hexagonal MgNiMn3O8 (P6_3mc) / r2SCAN+U / maximum on-site magnetic moment 2.64 μ_B / saturation magnetic polarisation J$_s$ 0.00 T / FM stabilisation energy against the most favourable competing order -3 meV per magnetic atom
MnFe2Co3 (P4/mmm) / DFT (r2SCAN) / maximum on-site magnetic moment 3.34 μ_B / saturation magnetic polarisation J$_s$ 2.36 T / magnitude of the spin polarization at the Fermi level 78 % / FM stabilisation energy against the most favourable competing order 183 meV per magnetic atom
Fe$_3$Ga$_4$ (C2/m) / DFT (r2SCAN) / maximum on-site magnetic moment 2.54 μ_B / saturation magnetic polarisation J$_s$ 0.00 T / magnitude of the spin polarization at the Fermi level 0.00 % / FM stabilisation energy against the most favourable competing order -9 meV per magnetic atom; vs lab value: ordered moment = 1.38 μB (base-centered monoclinic, powder, for Fe, Moessbauer spectroscopy), net moment = 0.643 μB/atom (at a low temperature, from the saturation magnetisation, on a single crystal)
Mn$_5$Rh (Cmmm) / DFT (r2SCAN) (remark: the magnetic order is undecided) / maximum on-site magnetic moment 3.85 μ_B / saturation magnetic polarisation J$_s$ 0.45 T / magnitude of the spin polarization at the Fermi level 10 % / FM stabilisation energy against the most favourable competing order -261 meV per magnetic atom